{"formula": "Mn₂Pd₃", "sg": "Cmmm", "xc": "DFT-r2SCAN", "shear modulus G [GPa]": 65, "Young's modulus of elasticity [GPa]": 171}
{"formula": "Zr2PbC", "sg": "P63/mmc", "xc": "DFT-PBEsol", "density [g/cm³]": 9.18, "density of states at the Fermi energy [per eV per atom]": 0.44, "expt.": "density 9.2 g/cm³ (M2AX (211 MAX phase), theoretical density from lattice parameters)"}
{"formula": "V2WO6", "sg": "P42/mnm", "xc": "DFT-r2SCAN", "shear modulus G [GPa]": 102.5, "Young's modulus of elasticity [GPa]": 267}
{"formula": "2H-tantalum diselenide", "sg": "P6₃/mmc", "case": "(0001) face", "xc": "r2SCAN+rVV10", "surface energy [J m⁻²]": 0.19}
{"formula": "alpha-sodium antimony disulfide", "xc": "the RPA on the volume (on PBEsol's orbitals)", "RPA equilibrium volume [Å³ per atom]": 23.73, "expt.": "NaSbS2 (P-1): volume 23.95 Å³/atom (diffraction)"}
{"formula": "NaGd₄S₅", "sg": "I4/m", "xc": "DFT-r2SCAN", "net spin moment [Bohr magnetons per atom]": 0.00}
{"formula": "CuAlTeS", "sg": "Cc", "xc": "r2SCAN+rVV10", "formation energy [eV/atom]": -0.64}
{"formula": "Sr₄V₄O₁₁", "sg": "Pm", "xc": "DFT-HSE06", "maximum atomic magnetic moment μ_max [μ_B]": 1.43, "net magnetization [T]": 0.00, "energy gain of the FM state over the most stable alternative spin configuration [meV per magnetic atom]": -14}